With r2SCAN, we obtain for PbHfO3 [I4/m] (at 5 GPa) a V/N of 15 Å³/atom. In experiments on PbHfO3 (Pbam) at ambient pressure, the volume is 14.12 Å³/atom (diffraction). With PBEsol, we obtain for ZrTiB2 [P21/c] a V/N of 12 Å³/atom. With PET-OMat-S (machine-learned potential), we obtain for Pd2Cu2Sn [C2/m] (+3% biaxial strain parallel to (001)) a V/N of 15 Å³/atom. With MACE-MPA-0 (machine-learned potential), we obtain for fcc Ni (under uniaxial strain of +0.75% in the [111] direction) a V/N of 11 Å³/atom. In experiments on unstrained Ni (Fm-3m), the volume is 10.94 Å³/atom (293 K, diffraction). Calculations on FeNbF6 [Fm-3m] with rVV10 yield a V/N of 17 Å³/atom. When FeNbF6 (R-3) is measured, the volume is 14.92 Å³/atom (diffraction). With r2SCAN-L, we obtain for BaSrRh2O6 [P3m1] (+2.4% biaxial strain parallel to (0001)) a V/N of 15 Å³/atom. With rVV10, we obtain for Cr2OSeBr2 [Pmmn] (at 1 GPa) a V/N of 20 Å³/atom. Calculations on ε-TaN [P-62m] with PET-MAD-S 1.6 (machine-learned potential) yield a V/N of 11 Å³/atom. When it is measured, the volume is 11.34 Å³/atom (diffraction).